When Ga substituting for Al in B2 NiAl (Pm-3m) (25% Ga) is calculated with r2SCAN, the a is 2.865 angstrom, the mean dopant-site bond length (CN = 8) is 2.481 angstrom and the ΔV_atom/V_atom is 0.377 %.
We ran PBEsol on Ga1 In1 O3 (No. 8) and found that its a is 12.20 angstrom, its b is 3.177 angstrom, its lattice parameter c is 6.423 angstrom, its mass density is 6.458 g cm⁻³, its average nearest-neighbour interatomic distance is 1.954 angstrom and its ∠(a, c) of the conventional cell is 106.1 °.
We ran PBEsol on Hf1 O4 Ti1 (No. 119) and found that its a is 3.878 angstrom, its lattice parameter c is 10.03 angstrom, its mass density is 6.396 g cm⁻³, its average nearest-neighbour interatomic distance is 1.978 angstrom and its average distance between Hf and its 6 nearest neighbours is 2.053 angstrom. Measurements on Hf1 O4 Ti1 (Pbcn) find a density of 7.21 g/cm³.
We ran PBE on As4 Cd1 Ga4 Se1 (No. 8) and found that its a is 7.124 angstrom, its b is 4.115 angstrom and its lattice parameter c is 17.20 angstrom.
We ran PBEsol on C substituting for N (next to 1 Sc and 5 Ti) in ScTi3N4 (Cmmm) (12.5% C) and found that its a is 6.057 angstrom, its b is 8.556 angstrom, its lattice parameter c is 3.021 angstrom, its mean dopant-site bond length (CN = 6) is 2.128 angstrom and its ΔV_atom/V_atom is 0.871 %.
We ran PBEsol on a (100) surface slab of Ge1 Si1 Ti2 (ca. 7 Å thick, in the ordered crystal's own setting) and found that its a is 5.025 angstrom, its b is 6.542 angstrom, its average nearest-neighbour interatomic distance is 2.477 angstrom and its vertical height h between the lowest and highest atoms is 5.814 angstrom.
When substitutional P on the Se site (site 2 of 5) in Pt3 Se5 Te1 (No. 156) (1/20 substitution) is calculated with PBE+D3(BJ), the a is 3.817 angstrom, the lattice parameter c is 14.46 angstrom, the mean dopant-site bond length (CN = 3) is 2.424 angstrom and the ΔV_atom/V_atom is -0.861 %.
We ran PBE+D3(BJ) on Te substituting for Br (site 3 of 3) in PdTa2N3Br3 (Cm) (1 in 9) and found that its a is 12.44 angstrom, its b is 3.205 angstrom, its lattice parameter c is 8.785 angstrom, its mean dopant-site bond length (CN = 3) is 2.849 angstrom and its ΔV_atom/V_atom is 0.401 %.
When substitutional Fe on the Ni site (next to 2 Ge and 1 Si) in Ge1 Ni2 Si1 Sr2 (No. 25) (25% Fe doping) is calculated with PBEsol, the a is 4.003 angstrom, the b is 4.636 angstrom, the lattice parameter c is 6.935 angstrom, the mean dopant-site bond length (CN = 3) is 2.324 angstrom and the ΔV_atom/V_atom is 0.684 %.
When substitutional Ti on the W site (site 2 of 2) in Mo1 N2 W1 (No. 156) (1/8 substitution) is calculated with PBEsol, the a is 5.670 angstrom, the lattice parameter c is 5.662 angstrom, the mean dopant-site bond length (CN = 6) is 2.145 angstrom and the ΔV_atom/V_atom is -0.487 %.
We ran PBE+D3(BJ) on Mo1 S1 Te1 (No. 156) and found that its a is 3.314 angstrom, its lattice parameter c is 25.64 angstrom, its mass density is 6.962 g cm⁻³, its average nearest-neighbour interatomic distance is 2.513 angstrom and its average layer spacing d_avg is 6.410 angstrom.
When Cd2STe (P3m1) is calculated with PBEsol, the a is 4.337 angstrom and the lattice parameter c is 7.125 angstrom.
We ran r2SCAN on substitutional P on the Si site (site 8 of 10) in Ge1 Si10 Sn1 (No. 8) (10% P doping) and found that its a is 14.43 angstrom, its b is 3.948 angstrom, its lattice parameter c is 9.217 angstrom, its mean dopant-site bond length (CN = 4) is 2.344 angstrom and its ΔV_atom/V_atom is -1.378 %.
When substitutional O on the C site (site 1 of 3) in Al2 C2 Ti1 W3 (No. 164) (25% O doping) is calculated with PBEsol, the a is 2.917 angstrom, the lattice parameter c is 28.06 angstrom, the mean dopant-site bond length (CN = 6) is 2.189 angstrom and the ΔV_atom/V_atom is -1.268 %.
When substitutional Zr on the Sc site (site 1 of 2) in Al1 In3 N6 Sc2 (No. 156) (1/6 substitution) is calculated with r2SCAN, the a is 3.197 angstrom, the lattice parameter c is 15.71 angstrom, the mean dopant-site bond length (CN = 6) is 2.242 angstrom and the ΔV_atom/V_atom is 0.411 %.
When Al2 As3 Ga1 (No. 156) is calculated with PBEsol, the a is 4.022 angstrom and the lattice parameter c is 9.846 angstrom.
When substitutional W on the Nb site in Co3 Nb1 (No. 194) (1/6 substitution) is calculated with PBE, the a is 5.155 angstrom, the lattice parameter c is 4.135 angstrom, the mean dopant-site bond length (CN = 12) is 2.564 angstrom and the ΔV_atom/V_atom is -0.705 %.
When orthorhombic SnSe (No. 62) is calculated with rev-vdW-DF2, the a is 11.72 angstrom, the b is 4.209 angstrom, the lattice parameter c is 4.439 angstrom, the mass density is 5.999 g cm⁻³, the average nearest-neighbour interatomic distance is 2.777 angstrom and the average layer spacing d_avg is 5.858 angstrom. Measurements on it find a = 11.507, b = 4.155, c = 4.447 Å (orthorhombic GeSe-type, Pnma setting, powder diffraction, on the paper's own axes) and a density of 6.179 g/cm³ (orthorhombic, 300 K).
We ran PBEsol on Sb substituting for Mg (site 1 of 2) in Mg3ZnO4 (Cmmm) (under -1% of biaxial strain in the (001) plane ({110} on the underlying cubic axes), 16.7% Sb) and found that its a is 5.911 angstrom, its b is 8.366 angstrom, its lattice parameter c is 3.297 angstrom, its mean dopant-site bond length (CN = 6) is 2.319 angstrom and its ΔV_atom/V_atom is 9.586 %.
We ran PBE on N substituting for O (2-fold site) in Li2PbMgP2O8 (P-3) (12.5% N) and found that its a is 5.056 angstrom, its lattice parameter c is 7.182 angstrom, its mean shortest interatomic distance from the doping site is 1.660 angstrom and its ΔV_atom/V_atom is 2.214 %.
When As substituting for Ge (next to 2 Si and 2 Sn) in SnSi3CGe3 (Pm) (16.7% As) is calculated with PBEsol, the a is 6.550 angstrom, the b is 3.814 angstrom, the lattice parameter c is 6.681 angstrom, the mean dopant-site bond length (CN = 4) is 2.502 angstrom and the ΔV_atom/V_atom is 0.402 %.
When Mo2 S7 Se1 W2 (No. 156) is calculated with PBE+D3(BJ), the a is 3.165 angstrom and the lattice parameter c is 24.36 angstrom.
When ZrHfS2Se2 (P-3m1) is calculated with PBE+D3(BJ), the a is 3.677 angstrom and the lattice parameter c is 11.77 angstrom.
When GeTiO3 (R-3) is calculated with rev-vdW-DF2, the a is 5.011 angstrom, the lattice parameter c is 19.50 angstrom, the mass density is 3.958 g cm⁻³, the average nearest-neighbour interatomic distance is 1.929 angstrom and the average distance between Ge and its 3 nearest neighbours is 1.975 angstrom.
When As1 Ga1 is calculated with PBE, the a is 5.767 angstrom, the mass density is 5.010 g cm⁻³, the average nearest-neighbour interatomic distance is 2.497 angstrom and the average distance between Ga and its 4 nearest neighbours is 2.497 angstrom. Measurements on As1 Ga1 (F-43m) find a = 5.65 Å (zincblende, 298 K) and a density of 5.32 g/cm³ (cubic, 298 K).
When Hf1 O4 Zr1 (No. 119) is calculated with PBEsol, the a is 3.986 angstrom, the lattice parameter c is 10.56 angstrom, the mass density is 6.602 g cm⁻³, the average nearest-neighbour interatomic distance is 2.057 angstrom and the average distance between Hf and its 6 nearest neighbours is 2.072 angstrom.
We ran r2SCAN on substitutional Hg on the Al site in Al1 N2 Sc1 (No. 166) (1/8 substitution) and found that its a is 3.079 angstrom, its lattice parameter c is 29.93 angstrom, its mean dopant-site bond length (CN = 6) is 2.278 angstrom and its ΔV_atom/V_atom is 3.966 %.
We ran PBEsol on Ge1 O8 Si1 Sn2 (No. 71) and found that its a is 6.019 angstrom, its b is 6.367 angstrom and its lattice parameter c is 6.491 angstrom.
We ran r2SCAN on rock-salt InN (Fm-3m) and found that its a is 4.662 angstrom, its mass density is 8.444 g cm⁻³, its average nearest-neighbour interatomic distance is 2.331 angstrom and its average distance between In and its 6 nearest neighbours is 2.331 angstrom. In the lab, InN (hexagonal, P63mc) shows a density of 6.88 g/cm³ (298 K).
When substitutional Li on the Mg site in C14 Laves phase MgZn₂ (8.33% Li doping) is calculated with r2SCAN, the a is 5.139 angstrom, the lattice parameter c is 8.372 angstrom, the mean dopant-site bond length (CN = 16) is 3.023 angstrom and the ΔV_atom/V_atom is -0.525 %.
When Fe1 Ni1 (No. 123) is calculated with PBEsol, the a is 2.422 angstrom, the lattice parameter c is 10.97 angstrom, the mass density is 8.862 g cm⁻³, the average nearest-neighbour interatomic distance is 2.422 angstrom and the shortest interatomic distance d_min is 2.422 angstrom. As measured, Fe1 Ni1 (tetrataenite, P4/mmm) has a density of 8.28 g/cm³.
We ran PBE on Ta substituting for Ti in Ba2ZrTiO6 (Fm-3m) (1 in 4) and found that its a is 8.292 angstrom, its mean dopant-site bond length (CN = 6) is 2.012 angstrom and its ΔV_atom/V_atom is 1.145 %.